Computed values

TiSn3S4Se4, 2D sheet | PBE (remark: doubtful) | workfunction 6.06 eV
Ta3Mo5 (space group Pmmm) | r2SCAN | largest Ta–ligand distance in the first coordination shell 3.251 Å
Pt4Ni2CuAgAl8 (space group Imm2, No. 44) | PBE | average DOS within approximately ±0.4 eV of the Fermi level 0.294 states/eV per atom
Sr3GeTe (space group P3m1, No. 156) | MACE-MPA-0 (machine-learned potential) | B0 28 GPa
Ba2SrZr3O9 (space group Cmmm, No. 65) | PBE | E_f -3.28 eV per atom
Ba3ZrTi2O9 (space group Pmm2, No. 25), +2% uniaxial strain along [001] | PBEsol | largest Ti–ligand distance in the first coordination shell 2.027 Å | mean transverse normal strain -0.424 %
TiSiO4 (space group Cmmm, No. 65) | PBEsol | electron band mass 0.82 m0
Rb5Mn2FeO6 (space group I-42d, No. 122) | PBE+U | average volume per atom 21.2 Å^3/atom
marcasite-type FeSe2 (space group Pnnm), +1.2% uniaxial strain along [010] | PBE (remark: doubtful) | lattice parameter along the a axis 4.794 Å | length of lattice vector b 5.845 Å | length of lattice vector c 3.593 Å | density ρ 7.053 g/cm³ | average nearest-neighbor distance ⟨dNN⟩ 2.379 Å | smallest first-neighbour distance of iron 2.379 Å; vs measured: FeSe2 (oP6, Pnnm): a = 4.8 Å (on the paper's own axes); unstrained FeSe2 (ferroselite, Pnnm): density 7.134 g/cm³ (298 K, X-ray cell volume)
HfSSe (space group P3m1, No. 156), +1.5% biaxial strain in the (0001) plane, other dimensions held | GW (G0W0@PBE) | calculated minimum vertical band gap 2.513 eV
Sr2RuTaO6 (space group P4/mmm), +2.25% uniaxial strain along [110] | PBEsol | average DOS within approximately ±0.2 eV of the Fermi level 0.271 states/eV per atom | spin polarization near the Fermi level -35.31 % | largest local magnetic moment (spin contribution) 0.602 μ_B | total energy per atom referenced to zero strain 3.990 meV atom⁻¹ | tension-positive uniaxial stress 4.690 GPa
Co3Pd2Ni3 (space group Pm, No. 6), -2% biaxial strain in the (001) plane | EAM (force field) | average volume per atom 11.9 Å^3/atom
zinc-blende AlAs (space group F-43m), +4.5% uniaxial strain along [001], other dimensions held | PBE+D3(BJ) | calculated band-gap energy 1.37 eV; vs measured: unstrained AlAs (zincblende, F-43m): band gap 2.15 eV (298 K)
TiTaCN (space group P4/mmm), on the lattice of TiHfCN | revPBE | average DOS within approximately ±0.2 eV of the Fermi level 0.381 states/eV per atom | mean carrier speed at the Fermi energy 7.390 10⁵ m/s
Co2GePd2Si5 (space group P4mm) | r2SCAN | average DOS within approximately ±0.2 eV of the Fermi level 0.469 states/eV per atom
VOCl, sheet, +2% biaxial strain in its plane | vdW-DF-C09 | average DOS within approximately ±0.2 eV of the Fermi level 0.785 states/eV per atom | spin polarization near the Fermi level 99.97 % | largest local magnetic moment (spin contribution) 1.901 μ_B | total energy per atom referenced to zero strain 7.559 meV atom⁻¹ | average in-plane stress (tensile positive) 2.995 N/m
FeSb2 (space group I4/mcm, No. 140) | PBEsol | lattice parameter along the a axis 6.282 Å | length of lattice vector c 5.666 Å | density ρ 8.892 g/cm³ | average nearest-neighbor distance ⟨dNN⟩ 2.739 Å | smallest first-neighbour distance of antimony 2.739 Å | largest Sb–ligand distance in the first coordination shell 3.514 Å; vs measured: FeSb2 (marcasite, Pnnm): density 8.27 g/cm³ (from X-ray cell)
Ag5Zn8 (space group I-43m), -1.5% uniaxial strain along [111] | PBEsol | lattice parameter along the a axis 9.217 Å | density ρ 9.014 g/cm³ | average nearest-neighbor distance ⟨dNN⟩ 2.620 Å | smallest first-neighbour distance of zinc 2.579 Å | largest Zn–ligand distance in the first coordination shell 2.941 Å | mean transverse normal strain 0.585 %; vs measured: unstrained Ag5Zn8 (cubic, I-43m): a = 9.349 Å
MgCd2ZnTe4 (space group Cm, No. 8) | LDA | electron band mass 0.08 m0
MnPdGe (space group P-62m, No. 189) | PBE | net spin moment 1.12 μB per atom; vs measured: net moment 1.17 μB/atom (at 6 K)
TiNiAl2 (space group Fm-3m, No. 225) | PET-OMat-S (machine-learned potential) | average volume per atom 14.1 Å^3/atom
CdGeSi2O7 (space group C2, No. 5) | RPBE (remark: doubtful: it includes the strain energy of another functional's geometry) | E_f -2.00 eV per atom
Sc3InN4 (space group C2/m, No. 12) | PBE | lattice parameter along the a axis 10.66 Å | length of lattice vector b 3.234 Å | length of lattice vector c 5.583 Å | density ρ 5.352 g/cm³ | average nearest-neighbor distance ⟨dNN⟩ 2.239 Å | conventional-cell β 99.74 degrees
B-Nb2O5 (space group C2/c) | PBE | hole eff. mass (directional harmonic avg.) 4.247 m0
NbMo3 (space group Cmmm, No. 65) | LDA | average DOS within approximately ±0.2 eV of the Fermi level 0.504 states/eV per atom | mean carrier speed at the Fermi energy 7.272 10⁵ m/s
CdI2-type MgI2 | PBE+D3(BJ) (remark: without LO-TO splitting) | highest optical phonon frequency at Γ 267 cm-1
VTaO4 (space group I41md), +1% biaxial strain in the (001) plane | LDA | average DOS within approximately ±0.4 eV of the Fermi level 0.380 states/eV per atom | spin polarization near the Fermi level 83.56 % | largest local magnetic moment (spin contribution) 1.696 μ_B
MgCdZn2Si2O8 (space group C2, No. 5), -0.5% biaxial strain in the (010) plane | r2SCAN | electron band mass 0.37 m0
Pb4S3Se (space group Cmmm) | PBE | average volume per atom 27.7 Å^3/atom
TiSSe (space group R3m, No. 160) | PBE+D3(BJ) (remark: doubtful) | average DOS within approximately ±0.2 eV of the Fermi level 0.298 states/eV per atom
14H-SiC, -2.4% biaxial strain in the (0001) plane | HSE06@PBE | calculated band-gap energy 2.61 eV; vs measured: unstrained SiC (4H, P63mc): band gap 3.26 eV (300 K)
BaSrTi2O6 (space group P4/mmm, No. 123) | PBEsol (remark: without LO-TO splitting) | highest optical phonon frequency at Γ 717 cm-1